DFT results

cubic Mg2Ge by LAK -> volume 21.7 Å³/atom
La3CuO2S3 in #62 by B3LYP -> volume 20.2 Å³/atom; vs expt.: volume 19.20 Å³/atom (diffraction)
chalcopyrite ZnGeAs2 by DFT (r2SCAN) -> volume 22.5 Å³/atom; vs expt.: volume 22.40 Å³/atom (diffraction)
chalcopyrite CuFeS2 by optB88-vdW -> volume 18.0 Å³/atom; vs expt.: volume 18.22 Å³/atom (diffraction)
Cu in Fm-3m by OFR2 -> volume 11.2 Å³/atom; vs expt.: volume 11.50 Å³/atom (diffraction)
BiTeCl in #186 by rVV10 -> volume 33.7 Å³/atom
calcium iodide CaI2 in #164 by revPBE+D3 -> volume 38.6 Å³/atom
Heusler Ni2TiGa in #225 by HSE06+D3 -> volume 11.8 Å³/atom; vs expt.: volume 12.71 Å³/atom (diffraction)
Be4Si2O7(OH)2 in #36 by DFT (r2SCAN) -> volume 8.9 Å³/atom; vs expt.: volume 8.94 Å³/atom (diffraction)
AsI3 in #148 by OFR2 (remark: it relaxed far from the starting structure) -> volume 36.9 Å³/atom; vs expt.: volume 40.19 Å³/atom (diffraction)
BaLa2ZnO5 in I4/mcm by HSE06+D3 -> volume 14.8 Å³/atom; vs expt.: volume 15.38 Å³/atom (diffraction)
CsCl-type ScCu by r2SCAN0 -> volume 17.2 Å³/atom; vs expt.: volume 17.26 Å³/atom (diffraction)
sylvanite AgAuTe4 by revPBE+D3 -> volume 26.0 Å³/atom; vs expt.: volume 27.81 Å³/atom (diffraction)
beta-Ti3Au by PBE0 -> volume 16.5 Å³/atom; vs expt.: volume 16.54 Å³/atom (diffraction)
uranium arsenide UAs2 in #129 by LAK -> volume 23.3 Å³/atom; vs expt.: volume 21.15 Å³/atom (diffraction)
xenotime-type LuPO4 by DFT (PBEsol) -> volume 11.4 Å³/atom; vs expt.: volume 11.45 Å³/atom (diffraction)